Computed values

We ran PET-OMat-S (machine-learned potential) on GaInPSb (Pmm2) and found that its modulus of rigidity (Hill average) is 27.28 GPa and its VRH Young's modulus is 69.20 GPa.

When wurtzite SiGe (P63mc) is calculated with Tersoff (force field), the modulus of rigidity (Hill average) is 56.95 GPa, the VRH Young's modulus is 140.1 GPa, the ΔE (vs. Pmm2 phase) is 1.24 meV/atom, the ν (Hill average) is 0.230, the Vickers hardness (empirical model) is 8.599 GPa and the isotropic aggregate V_P is 6.425 km/s.

When HfMoN2 (P-3m1) is calculated with PET-OMat-S (machine-learned potential), the modulus of rigidity (Hill average) is 155.3 GPa, the VRH Young's modulus is 391.8 GPa, the C11 is 410.9 GPa, the C12 is 115.6 GPa, the C13 is 236.0 GPa and the C33 is 576.7 GPa.

When Hg3La (Pm-3m) is calculated with PET-OMAD-S (machine-learned potential), the modulus of rigidity (Hill average) is 14.36 GPa, the VRH Young's modulus is 39.18 GPa, the C11 is 57.35 GPa, the C12 is 43.34 GPa, the C44 is 23.14 GPa and the ν (Hill average) is 0.364.

We ran DFT-PBEsol on AsB2InP2 (I-4m2) and found that its modulus of rigidity (Hill average) is 71.91 GPa, its VRH Young's modulus is 177.9 GPa, its C11 is 209.1 GPa, its C12 is 47.38 GPa, its C13 is 70.05 GPa and its C33 is 224.0 GPa.

When 1T-HfSe2 (P-3m1) is calculated with rev-vdW-DF2, the modulus of rigidity (Hill average) is 24.25 GPa, the VRH Young's modulus is 59.08 GPa, the C11 is 120.2 GPa, the C12 is 24.16 GPa and the C13 is 9.21 GPa.

We ran PET-OMat-S (machine-learned potential) on Fe2CoPd (P2/m) and found that its modulus of rigidity (Hill average) is 58.50 GPa, its VRH Young's modulus is 156.7 GPa, its ν (Hill average) is 0.339, its isotropic aggregate V_P is 5.134 km/s, its transverse elastic wave velocity in the polycrystal is 2.533 km/s and its θ_D from elastic constants is 363.7 K.

When ordered Ta0.5Nb0.5N (P-6) is calculated with PET-MAD-S 1.6 (machine-learned potential), the modulus of rigidity (Hill average) is 167.4 GPa, the VRH Young's modulus is 415.2 GPa, the C11 is 467.3 GPa, the C12 is 205.3 GPa, the C13 is 116.4 GPa and the C33 is 585.6 GPa.

When C5Si3 (P-43m) is calculated with DFT-PBE, the modulus of rigidity (Hill average) is 216.7 GPa, the VRH Young's modulus is 498.9 GPa, the C11 is 454.6 GPa, the C12 is 129.9 GPa and the C44 is 262.9 GPa.

When AgZr (R-3m) is calculated with PET-OMat-S (machine-learned potential), the modulus of rigidity (Hill average) is 17.72 GPa, the VRH Young's modulus is 49.67 GPa, the ΔE (vs. P4/nmm phase) is 200.7 meV/atom, the ν (Hill average) is 0.401, the isotropic aggregate V_P is 3.627 km/s and the transverse elastic wave velocity in the polycrystal is 1.472 km/s.

We ran SevenNet-0 (machine-learned potential) on Cu2InGaO4 (Imm2) and found that its modulus of rigidity (Hill average) is 35.72 GPa, its VRH Young's modulus is 98.66 GPa, its ν (Hill average) is 0.381, its isotropic aggregate V_P is 5.531 km/s, its transverse elastic wave velocity in the polycrystal is 2.425 km/s and its θ_D from elastic constants is 348.1 K.

We ran DFT-r2SCAN on As2BGa (P-4m2) and found that its modulus of rigidity (Hill average) is 73.32 GPa, its VRH Young's modulus is 176.6 GPa, its C11 is 204.8 GPa, its C12 is 28.84 GPa and its C13 is 59.00 GPa.

When CeCo2Ga2 (I4/mmm) is calculated with PET-OMat-S (machine-learned potential), the modulus of rigidity (Hill average) is 32.28 GPa, the VRH Young's modulus is 87.39 GPa, the C11 is 128.2 GPa, the C12 is 91.00 GPa, the C13 is 80.02 GPa and the C33 is 137.7 GPa.

When rutile O2Sn is calculated with DFT-PBE, the modulus of rigidity (Hill average) is 79.79 GPa, the VRH Young's modulus is 203.9 GPa, the C11 is 186.9 GPa, the C12 is 127.2 GPa and the C13 is 109.5 GPa. In experiments on it, the shear modulus is 101 GPa (single crystal, Voigt-Reuss-Hill average of ultrasonic elastic constants), the Young's modulus is 233 GPa, the C11 is 261.7 GPa (cassiterite (rutile structure), 298 K), the C12 is 177 GPa (single crystal, ultrasonic pulse superposition) and the C13 is 156 GPa (single crystal, ultrasonic pulse superposition).

When GeN4Sn2 (I-42d) is calculated with DFT-PBE, the modulus of rigidity (Hill average) is 51.19 GPa, the VRH Young's modulus is 128.0 GPa, the C11 is 113.7 GPa, the C12 is 88.04 GPa and the C13 is 55.86 GPa.

When Ag2GeNiO4 (Pmm2) is calculated with PET-OMat-S (machine-learned potential) (remark: doubtful: it relaxed to a cell whose proportions differ from the given one's by over 8%), the modulus of rigidity (Hill average) is 46.52 GPa and the VRH Young's modulus is 122.9 GPa.

When Al3IrNiRu (P3m1) is calculated with MACE-MPA-0 (machine-learned potential), the modulus of rigidity (Hill average) is 90.56 GPa, the VRH Young's modulus is 237.3 GPa, the C11 is 350.8 GPa, the C12 is 147.1 GPa, the C13 is 125.7 GPa and the C33 is 374.5 GPa.

When ordered In0.5Ga0.5Sb (P3m1) is calculated with DFT-PBEsol (remark: doubtful: the k-mesh, or the interpolation on it, may be too coarse), the modulus of rigidity (Hill average) is 23.98 GPa, the VRH Young's modulus is 61.27 GPa, the C11 is 79.66 GPa, the C12 is 31.02 GPa, the C44 is 19.37 GPa and the ν (Hill average) is 0.278.

When Li2TaNbO6 (P4/m) is calculated with PET-OMAD-S (machine-learned potential), the modulus of rigidity (Hill average) is 97.71 GPa, the VRH Young's modulus is 240.8 GPa, the C11 is 240.1 GPa, the C12 is 112.1 GPa, the C13 is 46.35 GPa and the C33 is 488.4 GPa.

We ran DFT-PBEsol on Sc2CS (P3m1) and found that its modulus of rigidity (Hill average) is 19.54 GPa, its VRH Young's modulus is 54.36 GPa, its C11 is 109.8 GPa, its C12 is 66.33 GPa, its C13 is 69.89 GPa and its C44 is 17.24 GPa.

We ran PET-OMat-S (machine-learned potential) on AlAs3In2 (I-4m2) and found that its modulus of rigidity (Hill average) is 29.09 GPa, its VRH Young's modulus is 73.94 GPa, its C11 is 99.18 GPa, its C12 is 22.98 GPa, its C13 is 40.67 GPa and its C33 is 77.31 GPa.

We ran MACE-MPA-0 (machine-learned potential) on CdGeN2 (R3m) and found that its modulus of rigidity (Hill average) is 38.58 GPa, its VRH Young's modulus is 104.2 GPa, its C11 is 152.2 GPa, its C12 is 65.30 GPa, its C13 is 97.31 GPa and its C33 is 287.4 GPa.

When AlGa3In2P6 (P3m1) is calculated with SevenNet-0+D3(BJ) (machine-learned potential), the modulus of rigidity (Hill average) is 26.52 GPa, the VRH Young's modulus is 71.16 GPa, the C11 is 109.7 GPa, the C12 is 57.69 GPa, the C13 is 51.90 GPa and the C33 is 132.7 GPa.

We ran PET-OMat-S (machine-learned potential) on Fe2O6PbZr (R3) and found that its modulus of rigidity (Hill average) is 53.19 GPa, its VRH Young's modulus is 140.6 GPa, its C11 is 245.8 GPa, its C12 is 122.6 GPa, its C13 is 74.43 GPa and its C33 is 177.4 GPa.

We ran PET-OMAD-S (machine-learned potential) on Ag4AsI (I4/mmm) and found that its modulus of rigidity (Hill average) is 18.83 GPa, its VRH Young's modulus is 51.29 GPa, its C11 is 84.40 GPa, its C12 is 40.97 GPa, its C13 is 51.75 GPa and its C33 is 106.5 GPa.

When CdSe3Te4Zn6 (R3m) is calculated with PET-MAD-S 1.6 (machine-learned potential), the modulus of rigidity (Hill average) is 23.91 GPa, the VRH Young's modulus is 61.85 GPa, the C11 is 85.42 GPa, the C12 is 32.32 GPa, the C13 is 28.67 GPa and the C33 is 98.70 GPa.

When AsLi (P4/mmm) is calculated with PET-MAD-S 1.6 (machine-learned potential), the modulus of rigidity (Hill average) is 14.40 GPa, the VRH Young's modulus is 39.74 GPa, the C11 is 109.1 GPa, the C12 is 36.52 GPa, the C13 is 30.02 GPa and the C33 is 87.11 GPa.

When BGaP2 (P-4m2) is calculated with DFT-PBEsol, the modulus of rigidity (Hill average) is 83.95 GPa, the VRH Young's modulus is 203.3 GPa, the C11 is 233.9 GPa, the C12 is 35.12 GPa and the C13 is 72.47 GPa.

We ran PET-OMat-S (machine-learned potential) on Pt2Zn3 (P6_3/mmc) (on the lattice of Pt2Sn3) and found that its modulus of rigidity (Hill average) is 15.47 GPa, its VRH Young's modulus is 38.05 GPa, its C11 is 42.89 GPa, its C12 is 5.50 GPa, its C13 is 10.87 GPa and its C33 is 82.57 GPa.

We ran PET-OMat-S (machine-learned potential) on CHf3N5W3 (P3m1) and found that its modulus of rigidity (Hill average) is 118.8 GPa, its VRH Young's modulus is 313.9 GPa, its C11 is 423.5 GPa, its C12 is 217.4 GPa, its C13 is 231.2 GPa and its C33 is 430.8 GPa.

We ran DFT (LDA) on InNa3S2 (Pmmm) and found that its modulus of rigidity (Hill average) is 9.59 GPa, its VRH Young's modulus is 25.74 GPa, its ν (Hill average) is 0.342, its isotropic aggregate V_P is 3.874 km/s, its transverse elastic wave velocity in the polycrystal is 1.900 km/s and its θ_D from elastic constants is 215.0 K.

We ran SevenNet-l3i5 (machine-learned potential) on CCd4F4 (I4/mmm) and found that its modulus of rigidity (Hill average) is 20.70 GPa, its VRH Young's modulus is 57.24 GPa, its C11 is 114.2 GPa, its C12 is 53.56 GPa, its C13 is 64.84 GPa and its C33 is 148.5 GPa.